Computed values

| formula | symmetry | system | method | remark | result | experiment |
|---|---|---|---|---|---|---|
| Nb2Na2O3Se3 | R3, No. 146 | - | DFT-PBE | - | calculated direct band gap 0.788 eV | - |
| SnGe2Te3 | P3m1, No. 156 | - | PET-MAD-S 1.6 (machine-learned potential) | - | B0 27 GPa | - |
| ordered PbZr0.5Ti0.5O3 | P4/mmm, No. 123 | - | DFT (LDA) | doubtful | electron band mass 0.69 m_0 | - |
| RuIr | P-6m2 | on the lattice of LiIr | DFT-PBE | - | average electron speed at the Fermi level 5.375 10⁵ m/s | - |
| Ti3GeO8 | P3m1 | +2% biaxial strain in the (11-20) plane, other dimensions held | DFT-PBEsol | - | electron band mass 1.37 m_0 | - |
| LuAlO3 | P63/mmc | - | DFT (r2SCAN) | - | a 3.376 Å; unit cell dimension c 11.49 Å; ρ_calc 7.319 g/cm3; average nearest-neighbour interatomic distance 1.925 Å | a = 3.614, c = 10.5 Å; LuAlO3 (perovskite, Pnma): density = 8.34 g/cm³ (single crystal) |
| Al8ZrCa | C2/m, No. 12 | - | DFT (r2SCAN) | - | enthalpy of formation -0.15 eV/atom | - |
| HfWCN | P4/mmm, No. 123 | - | DFT-PBEsol | - | softest optical mode frequency at q = 0 (negative if unstable) 99.86 cm⁻¹ | - |
| Sn4GeC3 | P-43m, No. 215 | - | MACE-MPA-0 (machine-learned potential) | without LO-TO splitting | highest-frequency Γ mode without LO–TO splitting 493 cm⁻¹ | - |
| WMoO6 | P21 | +2.25% uniaxial strain along [100] | DFT-PBEsol | - | atomic volume 13.8 Å3/atom | - |
| wurtzite indium(III) antimonide | - | +2% equibiaxial strain in (0001) | AM05 | - | atomic volume 36.5 Å3/atom | unstrained InSb (F-43m): volume = 33.85 Å³/atom (diffraction) |
| Y2MgTe4 | P-6m2, No. 187 | +1% equibiaxial strain in (0001) | DFT-PBE | - | electron band mass 1.07 m_0 | - |
| WSe3 | P-421m | -0.8% biaxial strain in the (001) plane | hybrid DFT (HSE06) | - | calculated Eg 0.71 eV | - |
| ordered CdSe0.5Te0.5 | R3m, No. 160 | - | DFT-PBEsol | - | atomic volume 30.9 Å3/atom | - |
| MoWVS6 | - | 2D slab | DFT (LDA) | - | average nearest-neighbour interatomic distance 2.346 Å; vertical distance between the top and bottom atoms 3.108 Å; a 3.122 Å; b 16.26 Å; V-site bond length averaged over the 6 nearest neighbours 2.323 Å | - |
| CoAgAsCl | R3m, No. 160 | - | DFT-PBE | - | electron band mass 0.53 m_0 | - |
| Al4N3As | Pmm2, No. 25 | in the Ga4N3As lattice | DFT-PBE | doubtful: the k-mesh, or the interpolation on it, may be too coarse | DOS within ~0.2 eV of EF 0.105 states/eV per atom | - |
| β-Ag2Te | P21/c | +4.5% shear strain between [010] and [100] | PET-OMAD-S (machine-learned potential) | - | total energy per atom referenced to zero strain 2.385 meV atom⁻¹; σ_shear 0.790 GPa | - |
| Zr3Ag | Pm-3m | -1% biaxial strain in the (001) plane | DFT (r2SCAN) | - | DOS within ~0.2 eV of EF 1.321 states/eV per atom; average electron speed at the Fermi level 2.702 10⁵ m/s; total energy per atom referenced to zero strain 1.620 meV atom⁻¹; average of the two in-plane principal stresses (tension taken as positive) -1.156 GPa | - |
| HfTiN2Cl2 | Pmm2 | - | SevenNet-0+D3(BJ) (machine-learned potential) | - | shear modulus (VRH average) 26.27 GPa; Young's modulus E in the Hill approximation 65.27 GPa; polycrystalline Poisson's ratio ν (Hill average) 0.242 | - |
| bcc iron | Im-3m, No. 229 | under uniaxial strain of +1.5% in the [110] direction | DFT (LDA) | - | magnetic moment per atom 1.96 μ_B/atom | unstrained Fe (Im-3m): saturation moment per atom = 2.2 μB (bulk) |
| GaCuSeTe | Cc, No. 9 | - | DFT-PBEsol | - | a 8.176 Å; b 8.176 Å; unit cell dimension c 7.027 Å; ρ_calc 5.865 g/cm3; average nearest-neighbour interatomic distance 2.442 Å; β (conventional cell) 125.0 ° | - |
| Co2CsF5 | Imma, No. 74 | - | PBE+U | - | enthalpy of formation -2.46 eV/atom | - |
| olivine-type beryllium aluminum oxide | - | - | DFT-PBE | - | a 9.500 Å; b 5.529 Å; unit cell dimension c 4.464 Å; ρ_calc 3.597 g/cm3; average nearest-neighbour interatomic distance 1.704 Å; smallest first-neighbour distance of oxygen 1.578 Å | a = 9.404, b = 5.476, c = 4.427 Å (diffraction, on the paper's own axes), density = 3.7 g/cm³ (chrysoberyl, from specific gravity) |
| TiGeSi2O8 | Immm | +2% biaxial strain in the (100) plane | DFT-PBEsol | - | atomic volume 9.1 Å3/atom | - |
| PtSnS4 | - | 2D slab | DFT-PBEsol | - | CBM depth below vacuum 4.84 eV | - |
| V2Li5F13 | C2/m, No. 12 | - | PBE+U | - | largest atomic spin magnetic moment 1.010 μB | - |
| GeSi2N4 | Imma, No. 74 | +1.6% (001) biaxial strain, out-of-plane dimension fixed | DFT-PBE | - | total energy per atom referenced to zero strain 8.669 meV atom⁻¹; average of the two in-plane principal stresses (tension taken as positive) 9.219 GPa | - |
| ordered PbSn2S1.5Se1.5 | P2/m, No. 10 | +1.6% equibiaxial strain in (001) | MACE-MPA-0 (machine-learned potential) | - | atomic volume 27.6 Å3/atom | - |
| ordered Na0.5Li0.5NbO3 | R3, No. 146 | - | HSE06@PBE | - | calculated direct band gap 5.097 eV | - |
| AlMg | Imma, No. 74 | - | DFT (LDA) | doubtful: it includes the strain energy of another functional's geometry | ΔE vs. R-3m order -16.88 meV atom⁻¹ | - |
| BaCu2Se2 | I4/mmm | - | WC | - | B0 64 GPa | - |